{"formula": "PdNiGe2", "sg": "Pmc21", "case": "(010) surface, 18.0 Å film", "xc": "optB88-vdW", "remark": "doubtful: it includes the strain energy of another functional's geometry", "surface energy σ [J/m2]": 1.56}
{"formula": "SnCdAsP", "sg": "Cc", "xc": "r2SCAN meta-GGA", "average distance between Cd and its 4 nearest neighbours [Å]": 2.617}
{"formula": "3R-tantalum disulfide", "sg": "R3m", "case": "free-standing 2D crystal, 2L", "xc": "revPBE", "E_vac − E_F [eV]": 5.88, "lab value": "TaS2 (P63/mmc): work function = 5.6 eV"}
{"formula": "AlGa3As4", "sg": "Cm", "xc": "DFT-LDA", "ΔE_mix vs. P63mc GaAs and P63mc AlAs [meV atom⁻¹]": 2.091}
{"formula": "In3Ga3S2Se4", "sg": "Cm", "case": "sheet, 2 layers", "xc": "PBE+D3(BJ)", "remark": "doubtful", "E_vac − E_VBM [eV]": 5.64}
{"formula": "zinc oxide", "sg": "Imm2", "case": "N_O defect, doped with 12.5% nitrogen and biaxially strained by -4.5% in the (110) plane", "xc": "HSE06 hybrid DFT", "computed width of the largest electronic gap close to E_F [eV]": 0.426, "computed HOMO-LUMO energy gap ΔE_HL [eV]": 0.384, "largest local magnetic moment (spin contribution) [Bohr magnetons]": 0.458, "lab value": "undoped ZnO (hexagonal): band gap = 3.3 eV (298 K, direct, approximate)"}
{"formula": "AuLa₄LiO₈", "sg": "Cmmm", "xc": "DFT (PBEsol)", "length of lattice vector a [Å]": 5.707, "lattice parameter b [Å]": 12.35, "c-axis length [Å]": 5.707, "lab value": "a = 5.762, b = 12.466, c = 5.768 Å (diffraction, on the paper's own axes)"}
{"formula": "Pb₄S₃O", "case": "free-standing 2D crystal", "xc": "DFT (PBE)", "E_f [eV atom⁻¹]": -0.44}
{"formula": "rhombohedral aluminum carbide(11-20) surface", "sg": "R-3m", "case": "t_film = 8.3 Å", "xc": "PBE+D3(BJ)", "EA [eV]": 3.78}
{"formula": "wurtzite cadmium selenide", "sg": "P6₃mc", "case": "neutral V_Se defect, 36 atoms per supercell", "xc": "DFT (PBEsol)", "computed width of the largest electronic gap close to E_F [eV]": 1.146, "computed HOMO-LUMO energy gap ΔE_HL [eV]": 1.146, "lab value": "undoped CdSe (hexagonal, P63mc): band gap = 1.74 eV"}
{"formula": "GeSiO4", "sg": "P-421m", "case": "neutral O vacancy (next to 1 Ge and 2 Si), 24-atom cell, from the pure elements", "xc": "DFT (PBEsol)", "E_f [eV]": 5.11}
{"formula": "VAlO3", "sg": "R-3", "case": "(0001) surface, 4.5 Å film", "xc": "DFT (PBE)", "remark": "doubtful: it includes the strain energy of another functional's geometry", "surface energy σ [J/m2]": 1.59}
{"formula": "Al₅P₂As₃(11-20) surface", "sg": "R3m", "case": "t_film = 7.9 Å", "xc": "LAK", "E_vac − E_VBM [eV]": 5.86}
{"formula": "B₃NP₂(100) surface", "sg": "Imm2", "case": "t_film = 9.0 Å", "xc": "vdW-DF-cx", "EA [eV]": 4.64}
{"formula": "In₃La(111) surface", "sg": "Pm-3m", "case": "t_film = 11.1 Å", "xc": "SevenNet-0 (machine-learned potential)", "surface energy σ [J/m2]": 0.54}
{"formula": "AlInP₂(100) surface", "sg": "P-4m2", "case": "t_film = 10.0 Å", "xc": "DFT (PBEsol)", "E_vac − E_VBM [eV]": 5.34}
{"formula": "titanium dioxide-II", "case": "neutral V_Ti defect, 24 atoms per supercell", "xc": "DFT (PBEsol)", "total spin magnetic moment of the cell [Bohr magnetons]": 4, "largest local magnetic moment (spin contribution) [Bohr magnetons]": 0.540}
{"formula": "diamond cubic silicon(111) surface", "case": "9.4 Å layer with hydrogen surface passivation", "xc": "DFT-LDA", "remark": "doubtful: it includes the strain energy of another functional's geometry", "surface formation energy with respect to the bulk and H₂ molecules [J/m2]": 0.103}
{"formula": "AlSc₃O₆", "sg": "R3", "case": "neutral Sc_Al defect, 40 atoms per supercell", "xc": "DFT-LDA", "computed width of the largest electronic gap close to E_F [eV]": 4.279, "computed HOMO-LUMO energy gap ΔE_HL [eV]": 4.279}
{"formula": "Ti₂Zr₂Te₃Se₅", "case": "free-standing 2D crystal", "xc": "DFT (PBE)", "average nearest-neighbor distance ⟨d_NN⟩ [Å]": 2.633, "height difference Δz between the highest and lowest atoms [Å]": 3.770, "length of lattice vector a [Å]": 7.463, "lattice parameter b [Å]": 12.96, "average distance between Se and its 3 nearest neighbours [Å]": 2.629, "average distance between Te and its 3 nearest neighbours [Å]": 2.873}
{"formula": "Mn3As2", "sg": "C2/m", "xc": "DFT (PBEsol)", "atomic volume [A^3/atom]": 13.3}
{"formula": "tantalum pentoxide(010) surface", "sg": "Pmmn", "case": "t_film = 19.5 Å", "xc": "DFT (PBEsol)", "E_vac − E_VBM [eV]": 5.64}
{"formula": "Mo₂S₃Se", "sg": "P2₁/m", "case": "free-standing 2D crystal, 3L", "xc": "DFT-LDA", "remark": "doubtful", "E_vac − E_VBM [eV]": 5.25}
{"formula": "chlorargyrite (silver chloride)", "xc": "PET-OMAD-S (machine-learned potential)", "atomic volume [A^3/atom]": 20.2, "lab value": "volume = 21.33 Å³/atom (diffraction)"}